formula & space group & system & observed & theory & volume [Å³/atom] \\
\hline
CdHgSe2 & R3m & - & - & Stillinger-Weber (force field) & 27.9 \\
orthorhombic nickel indium bismuth antimonide Ni$_{6}$In$_{2}$BiSb & Pmm2 & - & - & r2SCAN & 15.8 \\
strontiofluorite (SrF$_{2}$) & - & - & volume 16.26 Å³/atom (diffraction) & PBE+D4 & 16.6 \\
trigonal GaAlNAs & P3m1 & ε_[1-100] = +4.5%, uniaxial & - & rev-vdW-DF2 & 17.4 \\
tetragonal cobalt fluoride CoF$_{2}$ & P4$_{2}$/mnm & - & volume 11.68 Å³/atom (293 K, diffraction) & PET-OMat-S (machine-learned potential) & 12.1 \\
rhombohedral magnesium iodide MgI$_{2}$ & R-3m & biaxially strained by -2.4% in the (0001) plane & unstrained MgI2 (P-3m1): volume 34.18 Å³/atom (150 K, diffraction) & PBE+D4 & 32.6 \\
tetragonal Tl$_{2}$SbBi & P4/mmm & - & - & PET-OMAD-S (machine-learned potential) & 29.1 \\
rhombohedral lithium niobium oxide Li$_{7}$NbO$_{6}$ & R3 & - & - & MACE-MPA-0 (machine-learned potential) & 9.6 \\
HfN & P63/mmc & +1.2% uniaxial strain along [0001] & unstrained HfN (Fm-3m): volume 11.53 Å³/atom (diffraction) & MACE-MPA-0 (machine-learned potential) & 11.7 \\
ZnInAlO4 & Imma & -1.5% uniaxial strain along [010] & - & PBEsol & 11.0 \\
pyrite-type SnO2 & Pa-3 & - & SnO2 (P42/mnm): volume 11.92 Å³/atom (diffraction) & PBEsol & 11.2 \\
orthorhombic TiGeO$_{4}$ & Pmmm & ε_[100] = +2%, uniaxial & - & PBE & 10.3 \\